Simulation summary

1. CuSnSb (space group P3m1): SCAN+rVV10 density of states within about 0.2 eV of the Fermi level 0.396 states/eV per atom, mean Fermi velocity 10.90 10⁵ m/s
2. GeSe (space group Pmn21): rVV10 density 5.124 g/cm³, mean distance to the nearest neighbour 2.638 Å, lattice constant a 4.046 Å, lattice constant b 4.133 Å, lattice constant c 5.876 Å, mean distance from the Se site to its 3 nearest neighbours 2.712 Å; vs observed: GeSe (orthorhombic, Pnma): density 5.6 g/cm³ (298 K)
3. Hf2SSe3 (space group Pm): r²SCAN+D3(BJ) (remark: without LO-TO splitting) top optical phonon 297 cm-1
4. C15 TaCr2: r²SCAN+SOC density of states within about 0.2 eV of the Fermi level 0.878 states/eV per atom
5. Ta2MoO8 (space group Cmm2), on the lattice of V2MoO8: PBEsol lowest optical phonon at the zone centre (negative if imaginary) -234.9 cm⁻¹, mean electronic relative permittivity 5.157, long-wavelength refractive index (mean over directions) 2.271
6. TiGeAs (space group I4mm): optB88-vdW volume 17 Å³/atom
7. hcp Hf (space group P63/mmc), +0.5% biaxial strain in the (10-10) plane: HSE06 volume 23 Å³/atom; vs observed: unstrained Hf (P63/mmc): volume 22.38 Å³/atom (diffraction)
8. PtGaSi (space group P4/nmm): PBEsol energy of formation -0.6 eV/atom